compound	space group	case	functional	remark	result	measured
ordered Sn0.25Si0.75O2	P3	(0001)-plane biaxial strain: -1.5%	DFT-PBEsol	-	effective mass of electrons 0.73 m0	-
Ta2Rh	I4/mcm	-	AM05	-	calculated bandgap 0.00 eV	-
SiGe	Cm	at 1.5 GPa	PBEsol0	-	calculated bandgap 1.59 eV	Si0.5Ge0.5 (alloy, amorphous): optical gap 1.45 eV (film, hydrogenated a-Si,Ge:H, about 50 at.% Ge, glow discharge, Tauc plot)
NiZnN2Cl2	Amm2	at a pressure of 4 GPa	rev-vdW-DF2	-	longest Cl bond length in the first coordination shell 2.291 Å; volumetric strain -6.943 %	-
InBNP	P3m1	at a pressure of 12 GPa	DFT-PBEsol	without LO-TO splitting	maximum zone-center phonon frequency (no LO-TO splitting) 993 cm-1	-
rock-salt TiN	-	(001) biaxial strain, ε∥ = +1.5%, ε⊥ = 0	GFN1-xTB (tight binding)	-	lowest optical phonon frequency at Γ (imaginary shown as negative) 246.0 cm-1	-
ordered Sc0.5Al0.5N	P-3m1	(0001)-plane biaxial strain: +0.75%	DFT-PBEsol	-	E_strain 1.798 meV/atom; mean biaxial stress (tension positive) 4.116 GPa	-
24R-SiC	-	at a pressure of 1.5 GPa	non-SCC DFTB (tight binding)	-	volume per atom 10.5 Å3/atom	SiC (24-layer polytype, R3m) at ambient pressure: volume 10.37 Å³/atom (diffraction)
ordered In0.4Ga0.6N	R3m	-	r2SCAN0	-	calculated bandgap 2.17 eV	In0.4Ga0.6N (alloy, P63mc): band gap 2.05 eV (film, optical transmission)
ZnZr2	I4/mmm	in the unit cell of AuZr2	SevenNet-0 (machine-learned potential)	-	lowest optical phonon frequency at Γ (imaginary shown as negative) 127.4 cm-1	-
GeS	R3m	-	PBEsol0	doubtful: the step to a band edge, which was taken from another method's bands, may not hold here	calculated direct band gap 0.786 eV	GeS (Pnma): smallest direct gap 1.6 eV (single crystal, room-temperature absorption)
ScPb2BiO6	Amm2	-	LAK	doubtful: it includes the strain energy of another functional's geometry	E_f -1.86 eV atom⁻¹	-
K2NiF4-type Sr2SnO4	I4/mmm	(001)-plane biaxial strain: +1%	PBEsol+D3	-	calculated bandgap 2.55 eV	unstrained Sr2SnO4 (Cmce): optical gap 4.6 eV (roughly, at an unstated temperature, by optical absorption)
WVO4	Cmmm	+1% uniaxial strain along [010], other dimensions held	PET-OMat-S (machine-learned potential)	doubtful: it relaxed to a cell whose proportions differ from the given one's by over 8%	E_strain 1.299 meV/atom; σ_uniaxial (tensile > 0) 3.577 GPa	-
YZn	R-3m	-	PET-OMAD-S (machine-learned potential)	-	arithmetic mean of the Voigt and Reuss shear moduli 14.80 GPa; VRH-averaged elastic modulus E 40.45 GPa; energy relative to the CsCl-type phase 276.5 meV/atom; Poisson's ratio (Hill) 0.366; polycrystalline longitudinal sound velocity 3.631 km s⁻¹; vt (polycrystal) 1.667 km s⁻¹	-
CaCl2	Fm-3m	-	DFT-HSE06	-	calculated direct band gap 6.285 eV	CaCl2 (Pnnm): band gap 10.5 eV (single crystal, XPS and quantum yield)
W4S3Se2Te3	Pm	(001)-plane biaxial strain: +1.5%	r2SCAN+rVV10	-	longest Se bond length in the first coordination shell 2.573 Å; strain along the (001) plane normal -1.326 %	-
zinc-blende ZnS	F-43m	+1% biaxial strain in the (001) plane	DFT-PBEsol	-	volume per atom 19.4 Å3/atom	unstrained ZnS (F-43m): volume 19.78 Å³/atom (diffraction)
SiGeP2O	P2_1	(010)-plane biaxial strain: +1%	DFT-r2SCAN	-	effective mass of electrons 0.45 m0	-
Pd7Cu3	C2	-	LDA (VWN)	-	DOS near EF (about ±0.2 eV) 1.281 states/eV per atom	-
Ga5PAs4	R3m	+1% biaxial strain in the (0001) plane	GFN1-xTB (tight binding)	-	volume per atom 24.0 Å3/atom	-
ordered In0.75Ga0.25P	R3m	-	DFT-PBE	-	volume per atom 25.1 Å3/atom	-
TiCoAgAl	P4mm	-	DFT-PBEsol	doubtful	mean Fermi speed 2.487 10⁵ m/s	-
YScN2	R-3m	-	SCAN	-	effective mass of electrons 0.21 m0	-